First-principles data

When K2ZnF4 (I4/mmm) is measured, the volume is 15.42 Å³/atom (diffraction). r2SCAN0 gives K2ZnF4 (I4/mmm) a V/N of 15.0 Å^3/atom.
DFT-r2SCAN predicts that U2AsP (P63/mmc, No. 194) has a V/N of 24.6 Å^3/atom.
r2SCAN+U predicts that LiNiCoF5 (lithium nickel cobalt fluoride) (C2/c, No. 15) has a V/N of 12.7 Å^3/atom.
DFT-r2SCAN gives BaSi3 (barium silicide) (P63/mmc, No. 194) a V/N of 23.4 Å^3/atom.
r2SCANh gives KLi2As (potassium lithium arsenide) (R-3m, No. 166) a V/N of 23.6 Å^3/atom.
DFT-PBE gives K2(NH3)H2 (P3m1, No. 156) a V/N of 15.9 Å^3/atom.
DFT-r2SCAN predicts that Ba4Zn4Pb3Sb4 (barium zinc lead antimonide) (P-42m, No. 111) has a V/N of 33.4 Å^3/atom.
r2SCANh gives Lu2BeTiO6 (lutetium beryllium titanium oxide) (Pc, No. 7) a V/N of 10.3 Å^3/atom.
DFT-r2SCAN gives SrNiH3 (strontium nickel hydride) (Pm-3m, No. 221) a V/N of 9.8 Å^3/atom.
DFT-r2SCAN gives Be3P4O13 (P41212, No. 92) a V/N of 12.4 Å^3/atom.
Experiment gives K3FeO4 (Pnma) a volume of 17.15 Å³/atom (diffraction). r2SCAN+rVV10 gives K3FeO4 (I-42m) a V/N of 18.2 Å^3/atom.
In experiments on GeS2 (I-42d), the volume is 22.88 Å³/atom (diffraction). r2SCANh predicts that GeS2 (I-42d) has a V/N of 24.1 Å^3/atom.
DFT-r2SCAN gives the Mn-Be compound Mn6Be7 (R-3m, No. 166) a V/N of 10.3 Å^3/atom.
When SrSi2 (P4332) is measured, the volume is 23.26 Å³/atom (diffraction). DFT-r2SCAN gives SrSi2 (P-3m1) a V/N of 23.4 Å^3/atom.
r2SCAN+rVV10 gives Cs2MnGeF6 (Amm2, No. 38) a V/N of 17.4 Å^3/atom.
DFT-r2SCAN gives YbBe2As2 (ytterbium beryllium arsenide) (P-3m1, No. 164) a V/N of 17.2 Å^3/atom.
DFT-r2SCAN gives the Rh-Be compound RhBe2 (I4/mmm, No. 139) a V/N of 9.9 Å^3/atom.
DFT-r2SCAN predicts that Ta2VB4C (R-3m) has a V/N of 9.1 Å^3/atom.
r2SCAN+rVV10 gives LiIn5Se4S4 (F-43m) a V/N of 23.7 Å^3/atom.
r2SCAN+U gives CaVO3 (calcium vanadium oxide) (C2/c, No. 15) a V/N of 10.8 Å^3/atom.
DFT-r2SCAN predicts that NaTiH4 (sodium titanium hydride) (P4/mmm, No. 123) has a V/N of 8.9 Å^3/atom.
r2SCAN+rVV10 predicts that K3Th2Cl9 (P63/mmc) has a V/N of 31.7 Å^3/atom.
r2SCAN+D4 predicts that Si2H6ClF (Cm, No. 8) has a V/N of 14.8 Å^3/atom.
rev-vdW-DF2 predicts that RbTl4Br5 (rubidium thallium bromide) (Cmcm, No. 63) has a V/N of 34.3 Å^3/atom.